Calculated properties

Crystal & Space group & Case & experimental value & Theory & Remark & Formation energy per atom [eV per atom] \\
\hline
Ga6Te3SeS2 & - & free-standing 2D crystal & - & PBE & - & -0.45 \\
ordered Hf0.5Ti1.5N & Pmn2_1, No. 31 & - & - & SCAN & doubtful: it includes the strain energy of another functional's geometry & -1.46 \\
KY2CuS4 & Cmcm & - & - & PBEsol & - & -1.73 \\
NiB & Cmcm, No. 63 & - & formation enthalpy = -46 kJ/mol (quoted from thermochemical reference data) & BLYP & doubtful: it includes the strain energy of another functional's geometry & -0.11 \\